DFT results

* ordered Mg₀.₅Cd₀.₅Se in R3m, on the lattice of MgZnSe2: PBE (remark: without LO-TO splitting) top optical phonon 316 cm⁻¹
* TiCu₄S₄ in I4̄2m: LDA volume 16 Å³ per atom
* BiV₆N₂ in P312: PBE density of states within about 0.2 eV of the Fermi level 0.871 states/eV per atom
* Ba₈As₄OH₂ in I4/mmm, on the lattice of Ba8Sb4OH2: PBEsol shear modulus (Hill average) 10.37 GPa, Young's modulus (Hill average) 27.31 GPa, elastic constant C11 37.45 GPa, elastic constant C12 31.00 GPa, elastic constant C13 10.42 GPa
* WSe₂, nanosheet, +0.5% biaxial strain in its plane: HSE03 electron affinity 3.7 eV
* ordered GaSe₀.₂₅S₀.₇₅ in P3m1, +1% biaxial strain in the (0001) plane: PET-OMat-S+D3(BJ) (machine-learned potential) lowest optical phonon at the zone centre (negative if imaginary) 21.24 cm⁻¹
* AlInO₃ in P6₃/mmc, +1.5% biaxial strain in the (0001) plane, other dimensions held: HSE06@PBE calculated smallest direct gap 4.095 eV
* ordered Ge₀.₁₂₅Si₀.₈₇₅C in P3m1: PBEsol hole mass (harmonic mean over directions) 0.630 m_e, shear modulus (Hill average) 180.7 GPa, Young's modulus (Hill average) 424.5 GPa, elastic constant C11 484.1 GPa, elastic constant C12 112.0 GPa
* D022 Al₃Ti in I4/mmm: r2SCAN density of states within about 0.2 eV of the Fermi level 0.409 states/eV per atom, mean Fermi velocity 4.950 10⁵ m/s
* GaP in P6̄m2: PBEsol calculated band gap 0.0 eV [expt.: GaP (zincblende, F-43m): band gap = 2.3 eV (300 K)]
* TaLi₂SbO₆ in C2/m: LDA volume 11 Å³ per atom
* Fe₃Mn₂CrGe₂ in R3m: PBE largest spin moment on one atom 2.650 μB
* bcc Al: LDA (VWN) density of states within about 0.2 eV of the Fermi level 0.437 states/eV per atom
* BN, nanosheet: PBEsol calculated smallest direct gap 4.652 eV
* Sn3GeSi2 in P3m1: PBE energy of formation 0.1 eV per atom
* Pb₂CaSb₂ in I4/mmm, at 4 GPa: PBE+D3 volume 30 Å³ per atom
* LiCo2P2O8 in C2: PBE+U volume 14 Å³ per atom
* AgSe in Fm-3m: LDA density of states within about 0.4 eV of the Fermi level 0.473 states/eV per atom
* B2 RhAl in Pm-3m: PBE density of states within about 0.2 eV of the Fermi level 0.287 states/eV per atom, mean Fermi velocity 5.500 10⁵ m/s, shear modulus (Hill average) 91.14 GPa, Young's modulus (Hill average) 236.7 GPa, energy relative to the P3m1 structure -694.9 meV/atom, Poisson's ratio (Hill average) 0.298
* CdCoO2 in Pmmm: SCAN (remark: doubtful: it includes the strain energy of another functional's geometry) energy of formation -1.1 eV per atom
* Ta₂O₅ in Cmmm, +2.4% uniaxial strain along [010], other dimensions held: PBEsol mean distance to the nearest neighbour 1.952 Å, shortest distance from O to its first shell of neighbours 1.931 Å, longest distance from O to its first shell of neighbours 2.248 Å
* ordered AlSb₀.₂₅P₀.₇₅ in P4̄3m, -1% uniaxial strain along [001]: PBEsol lowest optical phonon at the zone centre (negative if imaginary) 94.02 cm⁻¹
* 4H-SiC, +2% biaxial strain in the (0001) plane: PBE volume 11 Å³ per atom [expt.: unstrained SiC (51-layer polytype, R3m): volume = 10.34 Å³/atom (diffraction)]
* CsCl-type AlSc, +4.5% biaxial strain in the (111) plane, other dimensions held: PET-OMAD-S (machine-learned potential) energy relative to the unstrained cell 43.19 meV/atom, mean in-plane stress, positive in tension 7.397 GPa
* TiSSe in P3m1, on the lattice of HfSSe: rev-vdW-DF2 calculated smallest direct gap 0.241 eV
* YSbTe₄ in P6̄m2, at 3 GPa: PBE change in volume -8.291 %
* CsCl-type HgLu: r2SCAN volume 24 Å³ per atom [expt.: volume = 23.46 Å³/atom (diffraction)]
* H2NbBiO6 in R-3: PBEsol (remark: doubtful) hole mass (harmonic mean over directions) 0.983 m_e
* WMo2S6 in Cm, -0.75% uniaxial strain along [010]: PBE+D3(BJ) lattice constant a 15.08 Å, lattice constant b 3.131 Å, lattice constant c 7.039 Å, density 6.106 g/cm³, mean distance to the nearest neighbour 2.398 Å, shortest distance from W to its first shell of neighbours 2.400 Å
* SnInAg₆ in P4/mmm: MACE-MPA-0 (machine-learned potential) lowest optical phonon at the zone centre (negative if imaginary) 55.49 cm⁻¹
* BaSrZr2O6 in Cmcm, +0.8% biaxial strain in the (001) plane: mBJ (remark: doubtful) hole mass (harmonic mean over directions) 4.180 m_e
* ordered Si₀.₅Sn₀.₅ in P3m1: PET-MAD-S 1.6 (machine-learned potential) energy of formation 0.2 eV per atom